First-principles data

According to r²SCAN+U, InVF3 [C2/m, No. 12] has a total magnetic moment per atom of 0.0 Bohr magnetons per atom.
At the r²SCAN level, CsAlTiO4 [R3m, No. 160] shows a formation energy of -3.0 eV/atom.
At the PBE level, Ba2PbPtO6 [Fm-3m, No. 225] shows a volume per atom of 15 A^3/atom.
At the r²SCAN level, PdPbSn [F-43m, No. 216] shows a K_0 of 78 GPa.
According to PBE, Ca2Gd [P-3m1, No. 164] has a D_calc of 3.44 g/cm³, an energy above the lowest-energy combination of other phases of 103 meV/atom, a cohesive energy of 2.40 eV/atom and an electronic density of states at the Fermi level N(E_F) of 1.75 per eV per atom.
According to r²SCAN, Sr2CoMnO6 [I4/mmm, No. 139] has a D_calc of 5.67 g/cm³, an energy above the lowest-energy combination of other phases of 76 meV/atom, a cohesive energy of 5.11 eV/atom and an electronic density of states at the Fermi level N(E_F) of 0.24 per eV per atom.
According to r²SCAN, BaNbS3 [Pma2, No. 28] has a total magnetic moment per atom of 0.1 Bohr magnetons per atom.
At the r²SCAN+rVV10 level, GdFeC2 [Amm2, No. 38] shows a maximum local magnetic moment of 6.96 μB, a μ_0M of 0.00 T, a magnitude of the spin polarization at the Fermi level of 0.0 % and an energy of the lowest non-ferromagnetic order relative to the ferromagnetic state of -31 meV per magnetic atom.
According to r²SCAN+rVV10, TiI2F2 [I4/mmm, No. 139] has a total magnetic moment per atom of 0.0 Bohr magnetons per atom.
At the PBE level, MgCu2-type ZrFe2 shows a total magnetic moment per atom of 1.0 Bohr magnetons per atom. In the lab, it shows a saturation moment per atom of 1.153 μB (single crystal, 4.2 K, saturation magnetization).
According to r²SCAN, Y2Pt3Si [Pc, No. 7] has a charge-current spin polarization P_j (majority spin positive) of 0.0 %.
According to r²SCAN, YAuSb [P6_3/mmc, No. 194] has a total magnetic moment per atom of 0.0 Bohr magnetons per atom.
According to r²SCAN+rVV10, CdIn2Se4 (cadmium indium selenide) [I-42m, No. 121] has a volume per atom of 28 A^3/atom.
According to r²SCANh, LiAsO3 (lithium metaarsenate) [Pnma, No. 62] has a calculated lowest direct bandgap of 4.31 eV and a D_calc of 4.83 g/cm³. When LiAsO3 (C2/c) is measured, the density is 3.66 g/cm³ (single crystal, pycnometry).
According to HSE06 under pressure (with r²SCAN+rVV10's cells and pressures), Cs2AgSbI6 (cesium silver antimony iodide) [P-3m1, No. 164] has a HSE06 hydrostatic gap deformation potential ∂E_g/∂ln V of 2.98 eV and a HSE06 volume deformation potential of the minimum direct band gap of 2.85 eV.
According to r²SCAN+rVV10, Cs2PdPt2Se4 [Fmmm, No. 69] has a volume per atom of 28 A^3/atom.